Calculated properties

| Formula | Space group | Case | Functional | Result | measured |
|---|---|---|---|---|---|
| As5 Ba8 H1 | C2 | - | the RPA on formation and cohesion (on r²SCAN's orbitals) | RPA cohesive energy 3.40 eV atom⁻¹ | - |
| ThFe4Al8 | I4/mmm | - | r2SCAN meta-GGA | mass density 5.71 g/cm^3; ΔE vs. competing phases -36 meV per atom; cohesive energy 4.46 eV atom⁻¹; N(EF) 0.49 per eV per atom | - |
| H3 K1 Mg1 | Pm-3m | - | HSE06 hybrid DFT | calculated band gap 3.58 eV | - |
| Mg8 N6 Zn1 | Fmmm | - | r2SCAN meta-GGA | magnetic moment 0.00 Bohr magnetons per atom | - |
| Sb1 Te1 | P-3m1 | - | r²SCAN+rVV10 | ΔHf -0.11 eV atom⁻¹ | - |
| tetragonal LiMnO2 | - | - | r2SCAN meta-GGA | maximum atomic magnetic moment μ_max 3.20 μB; magnetic polarization J 0.00 T; energy by which FM order is favored over the best competing order -84 meV per magnetic atom | LiMnO2 (Pmmn): ordered moment = 3.69 μB (for Mn, at 11 K, by neutron diffraction, on a powder) |
| Se1 Ti1 | Pnma | - | r²SCAN+DMFT at 600 K with a fixed double counting | percentage of magnetic-ion-derived states at the poorer edge of the DMFT gap Eg, reported as 0 if Eg is zero or set by a wide band 0.00 % | - |
| Ca2Cu6P5 | I4/mmm | - | r2SCAN meta-GGA | mass density 5.27 g/cm^3; ΔE vs. competing phases 1 meV per atom; cohesive energy 3.98 eV atom⁻¹; N(EF) 0.17 per eV per atom | - |
| BaMoF7 | P21/c | - | r²SCAN+U | average volume per atom 15.3 Å³/atom | - |
| Ti3GaAl2 | P4/mmm | - | r2SCAN meta-GGA | bulk modulus 124 GPa | - |
| Ag1 F2 Li1 | R-3m | - | HSE06 hybrid DFT | calculated band gap 3.31 eV | - |
| Be1 Li1 N1 | P21/c | - | derived from r²SCAN and from AFQMC on cohesion (with the RPA's size correction) | cohesive energy per unit volume (AFQMC) 0.5149 eV/Å³ | - |
| Ru1 Y2 | P21/m | spin-restricted | r2SCAN meta-GGA | average volume per atom 24.2 Å³/atom | - |
| S2 Sr1 | I4/mcm | - | r2SCAN meta-GGA | bulk modulus 53 GPa | - |
| La3NiAlS7 | P63 | - | r²SCAN+DMFT at 600 K, paramagnetic | largest equal-time local moment along one axis in DMFT 1.82 μB; largest screened local moment along one axis from paramagnetic DMFT 1.73 μB; calculated energy gap of the paramagnetic state from dynamical mean-field theory 2.39 eV | - |
| C1 N4 Si2 | Pc | spin-restricted | r²SCAN+rVV10 | average volume per atom 12.6 Å³/atom | - |